{"formula": "intermetallic RuAl", "sg": "Pm3̄m, #221", "case": "in the CoAl lattice", "xc": "r2SCAN", "theoretical band gap [eV]": 0.0}
{"formula": "B1 CaS", "xc": "PBEsol", "mean lattice thermal conductivity at 300 K [W/(m K)]": 27.48, "mean lattice thermal conductivity at 300 K with a single isotope of each element [W/(m K)]": 29.54}
{"formula": "inverse perovskite Sc₃InC", "xc": "PET-OMAD-S (machine-learned potential)", "volume [Å³ per atom]": 18}
{"formula": "MgHgS2", "sg": "P-4m2", "case": "-1% biaxial strain in the (001) plane", "xc": "PBEsol", "elastic constant C13 [GPa]": 53.19, "elastic constant C33 [GPa]": 69.86, "elastic constant C44 [GPa]": 23.74, "energy relative to the unstrained cell [meV/atom]": 0.705, "mean in-plane stress, positive in tension [GPa]": -0.475, "Poisson's ratio (Hill average)": 0.377}
{"formula": "zinc blende BeTe", "case": "+3.6% (110) biaxial strain", "xc": "PBEsol", "remark": "without LO-TO splitting", "top optical phonon [cm⁻¹]": 454, "lab value": "BeTe (F-43m): highest zone-centre phonon 461 cm⁻¹ (film, Raman scattering)"}
{"formula": "B1 Li1 O4 Si1", "sg": "I4̄, #82", "case": "-0.8% (001) biaxial strain", "xc": "PET-OMAD-S (machine-learned potential)", "volume [Å³ per atom]": 9, "lab value": "unstrained B1 Li1 O4 Si1 (I-4): volume 9.29 Å³/atom (diffraction)"}
{"formula": "WTiN", "sg": "R3m", "xc": "r2SCAN", "resistivity times mean free path, ρλ (in the basal plane) [10⁻¹⁶ Ω m²]": 10.35, "resistivity times mean free path, ρλ (along c) [10⁻¹⁶ Ω m²]": 9.269}
{"formula": "B2 VRu", "xc": "PBEsol", "lattice constant a [Å]": 2.971, "density [g/cm³]": 9.630, "mean distance to the nearest neighbour [Å]": 2.573, "lab value": "a = 2.99 Å (diffraction)"}
{"formula": "zirconium tantalum hafnium nitride (Zr₂TaHfN₄)", "sg": "P6̄m2, #187", "case": "in the Zr₂TaNbN₄ lattice", "xc": "PBEsol", "density of states within about 0.2 eV of the Fermi level [states/eV per atom]": 0.361}
{"formula": "ruthenium aluminum silicide (Ru₂AlSi)", "sg": "P4/mmm, #123", "case": "superlattice period 1 + 1", "xc": "optB86b-vdW", "shear modulus (Hill average) [GPa]": 121.8, "Young's modulus (Hill average) [GPa]": 312.3, "Drude plasma energy (mean over directions) [eV]": 6.473, "Drude plasma energy (in the basal plane) [eV]": 6.597, "Drude plasma energy (along c) [eV]": 6.218, "resistivity times mean free path, ρλ (mean over directions) [10⁻¹⁶ Ω m²]": 9.222}
{"formula": "purple plague (AuAl2)", "sg": "Fm-3m", "xc": "AM05", "density of states within about 0.2 eV of the Fermi level [states/eV per atom]": 0.298, "mean Fermi velocity [10⁵ m/s]": 11.08}
{"formula": "intermetallic TaAl", "sg": "P4/mmm, #123", "xc": "PBEsol", "energy of formation [eV per atom]": -0.2, "lab value": "TaAl (phase not stated): formation enthalpy -19.2 kcal/mol (298 K)"}